hybrid DFT (HSE06) predicts that the (001) facet of monoclinic KTcO₃ (No. 11) (t_film = 13.0 Å) has a computed smallest direct gap of 2.588 eV.
MS1 gives the (010) facet of monoclinic silver antimony sulfide (No. 13) (t_film = 11.4 Å) a computed smallest direct gap of 1.000 eV. In the lab, bulk AgSbS2 (miargyrite, monoclinic, Cc) shows a band gap of 1.72 eV (powder, diffuse reflectance spectroscopy).
hybrid DFT (HSE06) gives the (110) surface of CdF2 (P42/mnm) (18.1 Å film) a computed smallest direct gap of 4.413 eV. In experiments on bulk CdF2 (Fm-3m), the smallest direct gap is 8.7 eV.
hybrid DFT (HSE06) predicts that the (010) facet of monoclinic NaSnF₂Cl (No. 11) (t_film = 9.9 Å) has a computed smallest direct gap of 4.842 eV.
DFT-PBEsol predicts that the (11-20) facet of rhombohedral HgIn₄P₄S (No. 160) (t_film = 8.3 Å) has a computed smallest direct gap of 1.263 eV.
sX-LDA gives the (11-20) surface of CaAlAsO (P63mc) (5.8 Å film) a computed smallest direct gap of 2.013 eV.
hybrid DFT (HSE06) gives a film, in (0001) orientation, of germanium nitride (ca. 8 Å thick, outermost nitrogen exchanged for arsenic) a computed smallest direct gap of 2.118 eV.
hybrid DFT (HSE06) predicts that the (010) facet of monoclinic Cs₂HfCl₄Br₂ (No. 12) (t_film = 14.7 Å) has a computed smallest direct gap of 4.953 eV.
TM predicts that In4AlN5 (Cm) (remark: doubtful: the gap is so narrow that the bands may be crossed or inverted) has a computed smallest direct gap of 0.133 eV.
sX-LDA predicts that half-Heusler TiNiGe has a computed smallest direct gap of 1.078 eV.
hybrid DFT (HSE06) gives a (001) film of ScAlN2 (about 8 Å thick ({100} on the underlying cubic axes)) a computed smallest direct gap of 1.913 eV.
HISS+SOC gives a (11-20) film of GaAl3P3As (about 10 Å thick (on the ordered crystal's own axes)) a computed smallest direct gap of 2.743 eV.